Computed values

TiWO5 (I4mm) | PBE | average volume per atom 17.8 A^3/atom
GaBPSb (R3m) | rev-vdW-DF2 | average volume per atom 18.7 A^3/atom
Ge5Pb3 (Cm, monoclinic) | PET-OMAD-S (machine-learned potential) | average volume per atom 27.8 A^3/atom
WS2 (R3m) | PBE+D3(BJ) | average volume per atom 17.3 A^3/atom; vs measured: volume = 17.74 Å³/atom (diffraction)
Pb3C2Ge (Cmc21) | PET-OMAD-S (machine-learned potential) | average volume per atom 21.9 A^3/atom
GeO3Zr (Pm-3m, cubic) | PET-OMat-S (machine-learned potential) | average volume per atom 14.1 A^3/atom
hexagonal Gd2O3 (P-3m1, trigonal) | r2SCAN | average volume per atom 14.2 A^3/atom; vs measured: Gd2O3 (Ia-3): volume = 15.70 Å³/atom (diffraction)
AsB3Ga3N5 (P3m1, trigonal), P = 0.5 GPa | rev-vdW-DF2 | average volume per atom 10.1 A^3/atom